First-principles data

Formula, Symmetry, Case, experiment, Method, Remark, Result
β-HgS, -, "neutral Hg vacancy, 32-atom cell", -, HSE06+D3(BJ), -, net spin magnetisation per cell 2.003 Bohr magnetons; maximum site-projected spin moment 0.113 Bohr magnetons
monoclinic TiSiO₄ (001) surface, "P2₁, #4", 4.8 Å film, -, RPBE, -, calculated E_g^dir 0.891 eV
orthorhombic-I ZrO2, Pbca, -, ZrO2 (phase not stated): band gap 5.8 eV (indirect), PBE0@PBE, -, calculated energy band gap 6.27 eV
TiTa2W3, P2/m, "(100) surface, 11.2 Å film", -, GGA-PBE, -, density of states N(E) averaged over approximately E_F ± 0.2 eV 1.171 states/eV per atom
AlGa3P3As, Amm2, -, -, HSE03, -, calculated energy band gap 1.79 eV
Cd2Zn2S3Te, P3m1, "(11-20) surface, 10.1 Å film", -, PBEsol+D3, -, VBM depth below vacuum 5.19 eV
trigonal InGaAlSb₃ (112̄0) surface, "P3m1, #156", 4.4 Å film, -, PBE+D3(BJ), -, conduction band minimum below the vacuum level 3.73 eV
C14 ZrMn2, P63/mmc, -, "formation enthalpy -74.1 kJ/mol (powder, high-temperature direct synthesis calorimetry)", WC, doubtful: it includes the strain energy of another functional's geometry, formation energy -0.23 eV/atom
trigonal BeCl₂, "P3̄m1, #164", -, BeCl2 (Ibam): volume 22.58 Å³/atom (diffraction), r2SCAN+D4, -, V/N 17.5 Å^3/atom
orthorhombic SnGeO₄, "Pmn2₁, #31", "neutral Sn vacancy, 24-atom cell", -, AM05, -, net spin magnetisation per cell 4 Bohr magnetons; maximum site-projected spin moment 0.575 Bohr magnetons
trigonal Pt₃SSe₅, "P3m1, #156", -, -, optB88-vdW, -, density of states N(E) averaged over approximately E_F ± 0.4 eV 0.230 states/eV per atom
Pt3S2Se4, P-3m1, "neutral S-on-Se antisite (site 2 of 2), 36-atom cell", -, optB88-vdW, -, density of states N(E) averaged over approximately E_F ± 0.4 eV 0.205 states/eV per atom
cubic MgO, "Fm3̄m, #225", -, "longitudinal speed of sound 9.699 km/s (rock salt, 298 K, Hill average of single-crystal elastic constants, ultrasonic pulse), transverse speed of sound 6.05 km/s (rock salt, polycrystal), Debye temperature 936 K (periclase, from elastic constants, from room-temperature mean sound velocity)", revPBE+D3(BJ), -, longitudinal wave speed c_L in a polycrystal 9.739 km/s; S-wave velocity of the polycrystalline material 6.191 km/s; Debye temperature from elastic constants 959.6 K
monoclinic Al₄Ga₂NP₂As₃, "Cm, #8", -, -, GGA-PBE, doubtful: the gap is so narrow that the bands may be crossed or inverted, calculated energy band gap 0.08 eV
tetragonal K₃ZnH₅, "I4/mcm, #140", "neutral K vacancy (10-fold site), 36-atom cell", -, GGA-PBE, -, net spin magnetisation per cell 0.999 Bohr magnetons; maximum site-projected spin moment 0.137 Bohr magnetons
orthorhombic HfTi₂Ta₃N₆, "Pmm2, #25", -, -, GGA-PBE, -, formation energy -1.29 eV/atom